DFT results

CeAsS (#129) by PBE+D3 → density of states within about 0.2 eV of the Fermi level 1.854 states/eV per atom, spin polarisation near the Fermi level 82.56 %, largest spin moment on one atom 0.586 μB
FeMo2 (P-3m1), P-3m1 order with 67% unlike pairs by MS2 → net moment 0.64 μB/atom
In3Ga2AlN6 (P3m1), +1% uniaxial strain along [0001], other dimensions held by GGA-PBEsol → mean distance to the nearest neighbour 2.012 Å, shortest distance from N to its first shell of neighbours 1.893 Å, longest distance from N to its first shell of neighbours 2.183 Å
Ga7AlP3As5 (Cm) by PBE0@PBE → calculated band gap 2.45 eV
NbMoSe4, isolated sheet by r2SCAN meta-GGA → work function 5.65 eV
Pb3SnTi2O9 (#99) by GGA-PBEsol → volume 12.9 Å³/atom
ZrTi3Si8 (#38) by r2SCAN meta-GGA → volume 14.9 Å³/atom
InGaSSe (#160), ε = +3% along [11-20], all other strain components zero by r²SCAN+rVV10 → calculated band gap 0.98 eV
Pb3HfZrTiO9 (#156), biaxial ε_∥ = -1%, (0001) plane by GGA-PBEsol → hole mass (harmonic mean over directions) 0.672 m_e, energy relative to the unstrained cell 2.717 meV/atom, mean in-plane stress, positive in tension -2.953 GPa
Pd (#225), +0.5% [111] uniaxial strain by GFN1-xTB (tight binding) → volume 15.9 Å³/atom; vs observed: unstrained Pd (Fm-3m): volume = 14.71 Å³/atom (diffraction)
MgZn2O3 (#156) by GGA-PBEsol → mean electron mass 0.22 m_e
CdZnSe2 (#156) by r2SCAN meta-GGA → volume 25.6 Å³/atom